First-principles data

When orthorhombic MnTe2 (Pnnm) is calculated with GGA-PBEsol, the mean atomic volume is 21.2 A^3/atom. In the lab, MnTe2 (Pa-3) shows a volume of 27.89 Å³/atom (diffraction).
When hexagonal NbTe (P63/mmc) is calculated with TPSS, the N(E) within ~0.2 eV of E_F is 0.472 states/eV per atom and the average band velocity magnitude at E_F is 4.051 10⁵ m/s.
We ran HSE on Al2SeS (P2/m) and found that its calculated band gap is 2.42 eV.
When rhombohedral Mn2Fe3AlS8 (R-3m) is calculated with PET-OMat-S (machine-learned potential) (remark: without LO-TO splitting), the highest phonon wavenumber at q = 0 (without LO–TO splitting) is 385 cm-1.
We ran r²SCAN on monoclinic KSeO2F (P21/m) and found that its mean atomic volume is 18.2 A^3/atom.
When cubic W2CrMn (Fm-3m) is calculated with HSE, the heat of formation is 0.69 eV per atom.
When orthorhombic HfTiW2Si4 (Pmmm) is calculated with LDA (remark: doubtful: it includes the strain energy of another functional's geometry), the heat of formation is -0.24 eV per atom.
We ran GGA-PBEsol on trigonal BaRhO6I (P312) (remark: doubtful: two programs disagree under PBEsol) and found that its mean atomic volume is 15.5 A^3/atom.
When tetragonal Nb5WCo4 (P4/mmm) (+1.5% axial strain in the [001] direction) is calculated with r²SCAN, the lattice parameter along the a axis is 3.188 angstrom, the c is 14.46 angstrom, the D_calc is 9.989 g/cm3, the mean distance to the closest neighbouring atom is 2.665 angstrom, the minimum first-shell distance around W is 2.758 angstrom and the longest W–neighbour distance in the first coordination sphere is 3.188 angstrom.
When NaLi2MoF6 (R-3) is calculated with r²SCAN, the heat of formation is -2.94 eV per atom.
We ran GGA-PBEsol on orthorhombic Sn2GeSi5 (Amm2) (remark: without LO-TO splitting) and found that its highest phonon wavenumber at q = 0 (without LO–TO splitting) is 443 cm-1.
When ReB3 (R-3m) (+1.5% biaxial strain in the (0001) plane) is calculated with PET-MAD-S 1.6 (machine-learned potential), the mean atomic volume is 9.1 A^3/atom.
We ran vdW-DF3-opt1 on TaPd (P4/nmm) and found that its calculated band gap is 0.00 eV.
When monoclinic In3GaP3Sb (Cm) is calculated with GGA-PBEsol, the optical reflectance for 589 nm light is 39.86 %, the optical constant n at 589 nm is 4.067, the optical constant k at λ = 589 nm is 1.173, the optical constant n at 193 nm is 0.963 and the optical constant k at λ = 193 nm is 2.370.
We ran r2SCAN+rVV10 on monoclinic W3SSe5 (Cm) and found that its mean atomic volume is 20.7 A^3/atom.
We ran GGA-PBEsol on orthorhombic Sr2IrPtGa4 (Amm2) (-0.75% (001) biaxial strain) and found that its mean atomic volume is 20.9 A^3/atom.
When monoclinic Sr2MnWO6 (P21/c) is calculated with r²SCAN (remark: not the ground state), the bulk modulus B is 141 GPa.
We ran LAK on tetragonal TaNbNi (P4/nmm) and found that its N(E) within ~0.2 eV of E_F is 0.876 states/eV per atom.
We ran HSE on wurtzite InAs (P63mc) (+3% uniaxial strain along [0001]) and found that its calculated band gap is 0.28 eV. As measured, InAs (wurtzite, P63mc) has a band gap of 0.48 eV (nanostructure, 10 K, polarized photocurrent spectroscopy).
We ran vdW-DF-C09 on rhombohedral Al4B3N3As4 (R3m) and found that its calculated band gap is 0.00 eV.
We ran r²SCAN on monoclinic GaNbO4 (C2/m) and found that its conduction-band effective mass is 1.77 m_e.
We ran PBEsol+U on cubic perovskite NaTaO3 and found that its mean atomic volume is 12.3 A^3/atom. Experimentally, NaTaO3 (Pm-3m) has a volume of 12.15 Å³/atom (diffraction).
When MgVF6 (R-3) is calculated with r²SCAN, the calculated band gap is 0.00 eV.
When Cd3Zn2S2Te3 (Imm2) is calculated with GGA-PBEsol, the mean atomic volume is 27.6 A^3/atom.